First-principles data

## infinite-layer SrCuO$_2$, +0.8% isotropic strain within the (001) plane
PBEsol results
near-Fermi-level density of states (DOS, window half-width ≈ 0.2 eV): 0.183 states/eV per atom
mean magnitude of the group velocity on the Fermi surface: 6.630 10⁵ m/s
energy relative to the unstrained structure: 1.718 meV atom⁻¹
mean biaxial stress (tension positive): 2.841 GPa

## L12 TiCo3 (Pm-3m), -1.2% biaxial strain in the (111) plane
r2SCAN results
remark: doubtful
atomic volume: 11.3 Å3/atom
expt.: unstrained TiCo3 (Pm-3m): volume 11.80 Å³/atom (diffraction)

## NaAgTe (P6$_3$/mmc, no. 194)
SevenNet-l3i5 (machine-learned potential) results
lowest zone-center optical phonon frequency (negative if imaginary): -32.87 1/cm

## Li$_2$PbGeS$_4$ (I$\bar{4}$2m, no. 121), ε_[001] = -2.4%, uniaxial
r2SCAN results
lowest zone-center optical phonon frequency (negative if imaginary): 24.83 1/cm
orientationally averaged electronic relative permittivity ε$_r$,∞: 6.729
mean long-wavelength refractive index: 2.594
birefringence Δn (n$_e$ − n$_o$): 0.051

## Cs2TlVSe4 (I-42m)
r2SCAN results
remark: without LO-TO splitting
highest optical phonon frequency at Γ: 380 1/cm

## L10 NiFe, +0.5% isotropic strain within the (110) plane
LDA+SOC results
near-Fermi-level density of states (DOS, window half-width ≈ 0.2 eV): 0.732 states/eV per atom
maximum site-projected spin moment: 2.511 Bohr magnetons
largest absolute orbital contribution to an atom's magnetic moment: 0.057 Bohr magnetons
expt.: unstrained NiFe (alloy, Fm-3m): ordered moment 2.6 μB (for Fe, neutron diffuse scattering)

## TaRu$_2$In (Fm$\bar{3}$m, no. 225)
PET-OMAD-S (machine-learned potential) results
remark: without LO-TO splitting
highest optical phonon frequency at Γ: 222 1/cm

## H6S2IBr (R3m)
RPA@r2SCAN results
E$_f$: -0.21 eV per atom

## WTiSi$_4$ (P4/nmm, no. 129)
PBEsol results
K$_0$: 186 GPa

## ZnSiO$_3$ (Pm$\bar{3}$m, no. 221)
MACE-MPA-0 (machine-learned potential) results
K$_0$: 218 GPa
expt.: ZnSiO3 (ilmenite): bulk modulus 216 GPa (K' assumed 4, static compression XRD)

## SrNa$_2$SiS$_3$Se (Cm, no. 8)
HSE06 results
calculated minimum direct band gap: 3.927 eV
m$_h$* (harmonic average over directions): 1.122 mₑ
shear modulus (VRH average): 17.88 GPa
E$_{Hill}$: 43.20 GPa
Poisson's ratio ν$_H$ in the Hill approximation: 0.208
v$_L$ (polycrystal): 4.027 km/s

## CoPtH$_6$ (R$\bar{3}$, no. 148)
mBEEF results
near-Fermi-level density of states (DOS, window half-width ≈ 0.2 eV): 0.074 states/eV per atom
spin polarisation near the Fermi level: 100 %
maximum site-projected spin moment: 1.012 Bohr magnetons

## Sb$_3$Te$_2$ (R$\bar{3}$m, no. 166)
PET-OMAD-S (machine-learned potential) results
remark: doubtful: it relaxed to a cell whose proportions differ from the given one's by over 8%; without LO-TO splitting
highest optical phonon frequency at Γ: 147 1/cm

## CrFe$_5$Pd$_4$ (Cmmm, no. 65)
r2SCAN results
remark: doubtful: the cell and its end members may not have kept one structure
energy of mixing ΔE$_{mix}$ (reference states: Cr$_3$Pd$_2$ and Fe$_3$Pd$_2$, both in space group I4/mmm): 30.23 meV atom⁻¹

## IrMnBr6 (R-3, rhombohedral)
MS1 results
remark: doubtful: it includes the strain energy of another functional's geometry
E$_f$: -0.45 eV per atom

## NaMg$_2$AlSe$_4$ (I$\bar{4}$2m, no. 121)
HSE12s results
calculated minimum direct band gap: 3.642 eV

## BeZnTe$_2$ (Pmc2$_1$, no. 26)
PET-OMAD-S+D3(BJ) (machine-learned potential) results
remark: without LO-TO splitting
highest optical phonon frequency at Γ: 494 1/cm

## PdAgO$_2$ (R$\bar{3}$m, no. 166)
HSE06 results
near-Fermi-level density of states (DOS, window half-width ≈ 0.2 eV): 0.584 states/eV per atom
mean magnitude of the group velocity on the Fermi surface: 2.936 10⁵ m/s

## SbGeSi$_6$ (R3, no. 146)
HSE06 results
remark: doubtful: it includes the strain energy of another functional's geometry
E$_f$: 0.26 eV per atom

## stannite Cu$_2$CoGeSe$_4$
HSE12 results
maximum site-projected spin moment: 2.576 Bohr magnetons

## Ca$_2$AsF (Pmmn, no. 59)
PBEsol results
electron effective mass m*: 0.27 mₑ

## L12 PtPd3 (Pm-3m)
LDA results
near-Fermi-level density of states (DOS, window half-width ≈ 0.2 eV): 1.869 states/eV per atom
mean magnitude of the group velocity on the Fermi surface: 2.873 10⁵ m/s

## Ba$_3$SSe$_2$ (Immm, no. 71)
TM results
atomic volume: 34.8 Å3/atom

## Zr$_4$PdPtSi$_4$ (C2/m, no. 12)
BEEF-vdW results
E$_f$: -0.96 eV per atom